DFT results

- calcium niobium oxide (Ca₃NbO₄) (P2/c): TM (remark: doubtful: it includes the strain energy of another functional's geometry) E_form -2.64 eV per atom
- intermetallic Ti₃NbAl₂Ru₆ (C2/m): GAM calculated energy gap 0.00 eV
- zirconium gallium germanide (ZrGa₂Ge) (P4/mmm): r2SCAN (remark: doubtful) mean magnitude of the group velocity on the Fermi surface 7.490 10⁵ m/s, c-axis resistivity scaling figure of merit (ρ0λ) 10.72 10⁻¹⁶ Ω m²
- gold copper oxide (AuCu₃O₂) (P2): PBEsol+U atomic volume 13.5 Å³/atom
- Ga1 I4 Mo1 O1 (C2): r2SCAN+rVV10 max. atomic spin moment ms 1.003 μB
- intermetallic Co₂TaAl₃ (Cmmm): PBEsol density of states within about 0.2 eV of the Fermi energy 0.690 states/eV per atom, G_VRH 64.22 GPa, polycrystalline Young's modulus (Hill) 171.2 GPa, VRH Poisson's ratio 0.333, longitudinal wave velocity of the polycrystalline aggregate 5.697 km s⁻¹, polycrystalline shear wave velocity 2.853 km s⁻¹
- intermetallic Y₃AgGa₂ (P4/mmm): r2SCAN+D3(BJ) density of states within about 0.2 eV of the Fermi energy 0.600 states/eV per atom
- cadmium gallium oxide (CdGa₂O₄) (P-42m), +2.4% biaxial strain in the (001) plane: r2SCAN strain energy per atom 7.297 meV atom⁻¹, mean in-plane stress σ∥ (positive = tensile) 3.373 GPa
- scandium telluride (Sc₂Te₃) (C2/c), at 4 GPa: r2SCAN+rVV10 density of states within about 0.2 eV of the Fermi energy 0.038 states/eV per atom
- Ca2RhSi (Amm2): LAK density of states within about 0.2 eV of the Fermi energy 0.463 states/eV per atom, mean magnitude of the group velocity on the Fermi surface 4.354 10⁵ m/s
- intermetallic YAu₅ (P6/mmm): r2SCAN atomic volume 20.3 Å³/atom
- Sb4 Si3 (P6₃/m): PBEsol softest optical mode frequency at q = 0 (negative if unstable) -95.64 cm^-1
- zinc-blende ZnS: PET-OMat-S (machine-learned potential) lattice thermal conductivity at 300 K, averaged over x, y and z 33.25 W/m·K, orientation-averaged phonon thermal conductivity at 300 K for isotopically pure material 37.20 W/m·K [experimental value: thermal conductivity 27 W/(m K) (300 K)]
- strontium titanium oxide (SrTiO₃) (R-3c): r2SCAN+D3(BJ)-ATM atomic volume 11.8 Å³/atom [experimental value: SrTiO3 (Pm-3m): volume 11.91 Å³/atom (diffraction)]
- GaAl2As3 (P3m1), -2% biaxial strain in the (10-10) plane: LDA calculated energy gap 1.10 eV
- Ca1 F6 Ge1 (R-3m): r2SCAN me* 0.58 m0